First-principles data

Q: What does DFT-LDA give for a neutral Se-on-Pb antisite (next to 6 Se) in Pb3CdSe2Te2 in R-3m (32-atom cell, from the pure elements)?
A: The formation enthalpy is 1.98 eV.

Q: What does PET-OMAD-S (machine-learned potential) give for monoclinic TaAsP in C2/m, no. 12?
A: The average volume per atom is 16.7 Å^3/atom.

Task: estimate the mBJ result for copper on the magnesium site in rocksalt magnesium oxide (1 out of 27).
Answer: net spin magnetic moment per cell 1 Bohr magnetons and highest spin moment of any atom 0.748 Bohr magnetons

Task: estimate the HSEsol result for a freestanding sheet of monoclinic AsP in C2, no. 5 (2-layer stack).
Answer: electron affinity (EA) 3.98 eV

Q: What does GGA-PBEsol give for a neutral Ga vacancy in GaAl3N4 in Cm (under -2.25% of biaxial strain in the (001) plane ({10-11} on the underlying hexagonal axes), 32-atom cell) (remark: doubtful: the moment doesn't fit the electron count, so bands are partly filled on this k-mesh)?
A: The net spin magnetic moment per cell is 1.914 Bohr magnetons and the highest spin moment of any atom is 0.416 Bohr magnetons.

Task: estimate the PET-MAD-S 1.6 (machine-learned potential) result for Ge3SnSi2N8 in Pm.
Answer: B_0 187 GPa

Q: What does GGA-PBEsol give for a slab model of the (001) surface of calcium molybdate (CaMoO₄) (approximately 8 Å thick)?
A: The calculated band gap is 3.35 eV.

Q: What does HSE03 give for neutral antisite gallium on the indium sublattice (site 2 of 4) in rhombohedral In₄Al₃GaSe₁₂ in R3, no. 146 (supercell size: 40 atoms)?
A: The calculated largest gap near E_F is 0.259 eV and the calculated E_LUMO − E_HOMO is 0.259 eV.

Q: What does r2SCAN meta-GGA give for the (10-10) surface of wurtzite magnesium telluride (film thickness 4.0 Å)?
A: The VBM depth below vacuum is 6.09 eV.

Q: What does GGA-PBEsol give for the (1 1 0) surface of chalcopyrite cadmium tin phosphide in I-42d, no. 122 (film thickness 8.3 Å)?
A: The VBM depth below vacuum is 5.24 eV.

Task: estimate the GGA-PBE result for gallium on the germanium site (site 1 of 2) in orthorhombic SnGe₂SiO₈ in Cmm2, no. 35 (1 out of 4).
Answer: a-axis length 6.336 Å, lattice constant b 6.489 Å, cell parameter along the c axis 5.908 Å, mean distance between the dopant and its 6 nearest neighbours 1.990 Å and relative change in volume per atom 1.395 %

Task: estimate the revPBE+D3(BJ) result for the (1 1 0) surface of cubic zinc selenide (film thickness 10.0 Å).
Answer: VBM depth below vacuum 5.54 eV
In experiments on the (110) surface of ZnSe (F-43m), the ionisation energy is 6.82 eV ((110) face).

Q: What does GGA-PBE give for Cl substituting for O (next to 1 Fe and 3 In) in In2MnFeO6 in P-6m2 (16.7% Cl) (remark: not the ground state)?
A: The mean distance between the dopant and its 4 nearest neighbours is 2.837 Å.

Q: What does DFT-LDA give for the (001) surface of EuTe in Fm-3m (9.6 Å film)?
A: The highest spin moment of any atom is 6.811 Bohr magnetons.

Q: What does revPBE give for the (110) surface of NaH in Fm-3m (6.8 Å film)?
A: The electron affinity (EA) is 1.20 eV.

Task: estimate the r2SCAN meta-GGA result for a neutral missing scandium atom (site 3 of 3) in hexagonal GaSc₅N₆ in P-6m2, no. 187 (supercell size: 36 atoms) (remark: doubtful: the moment doesn't fit the electron count, so bands are partly filled on this k-mesh).
Answer: net spin magnetic moment per cell 2.563 Bohr magnetons and highest spin moment of any atom 0.408 Bohr magnetons